First-principles data

When a zincblende zinc telluride(110) slab (slab thickness = 10.9 Å) is calculated with HSEsol, the calculated energy gap is 2.40 eV. Experimentally, bulk ZnTe (F-43m) has a band gap of 2.3 eV (300 K). When a neutral W vacancy in NbWS3Te in P3m1 (24-atom cell, from the pure elements) is calculated with rev-vdW-DF2 (remark: doubtful: it includes the strain energy of another functional's geometry), the ΔEf is 5.87 eV. When neutral antisite Sb on the Sc sublattice in half-Heusler ScNiSb (48-site supercell) is calculated with r2SCAN+rVV10, the calculated widest band gap in the vicinity of the Fermi level is 0.337 eV and the calculated HOMO-LUMO gap is 0.337 eV. Measurements on undoped ScNiSb (F-43m) find a band gap of 0.38 eV (Arrhenius fit of resistivity). When a neutral N vacancy (site 1 of 6) in GaAl5N6 in P3m1 (48-atom cell, from the pure elements) is calculated with PET-OMat-S (machine-learned potential), the ΔEf is 4.39 eV. When an ordered Mg0.75Zn0.25O(110) slab in P4/mmm, tetragonal (slab thickness = 8.5 Å) is calculated with DFT (PBEsol), the conduction band minimum below the vacuum level is 2.40 eV. We ran DFT (PBEsol) on rutile tin dioxide in P42/mnm, tetragonal and found that its lattice constant a is 4.769 angstrom and its unit-cell parameter c is 3.213 angstrom. Experiment gives it a = 4.74, c = 3.187 Å (powder, room-temperature XRD). We ran DFT (PBE) on zincblende gallium phosphide in F-43m, cubic and found that its cell volume per atom is 21.3 Å³ per atom. Experiment gives it a volume of 20.24 Å³/atom (diffraction). When a CuGaAl(110) slab in F-43m, cubic (slab thickness = 12.2 Å) is calculated with PBE+D4, the WF is 4.45 eV. When B1 hafnium carbide is calculated with DFT-LDA, the D(E) averaged from about 0.2 eV below to about 0.2 eV above EF is 0.145 states/eV per atom. We ran DFT (PBEsol) on a Zn substitutional on Al in AlCu in R-3m, rhombohedral (1-in-16 replacement) and found that its substitutional energy is 0.16 eV. We ran r2SCAN meta-GGA on a nanosheet of ordered TiS1.5Se0.5 in Cm, monoclinic (3-layer-thick film) (remark: doubtful) and found that its E_vac − E_VBM is 6.03 eV. We ran DFT (PBEsol) on Mo2GaC MAX phase in P63/mmc and found that its lattice constant a is 3.036 angstrom and its unit-cell parameter c is 13.07 angstrom. In experiments on it, a = 3.01, c = 13.18 Å (powder). When Cu substituting for Mg (site 2 of 3) in Mg5ZnO6 in C2/m (20% Cu) is calculated with DFT-LDA, the net spin magnetisation per cell is 1 μ_B and the largest on-site spin moment is 0.563 μ_B. We ran SevenNet-0 (machine-learned potential) on a neutral Bi-on-Te antisite (site 3 of 6) in Bi5SbTe9 in Cm (30-atom cell, from the pure elements) (remark: doubtful: it includes the strain energy of another functional's geometry) and found that its ΔEf is 0.62 eV. We ran DFT (PBEsol) on a nanosheet of ScTeI and found that its lattice constant a is 4.055 angstrom and its thickness excluding van der Waals radii is 3.427 angstrom. We ran DFT (PBEsol) on wurtzite aluminum arsenide in P63mc, hexagonal and found that its c44 is 30.80 GPa.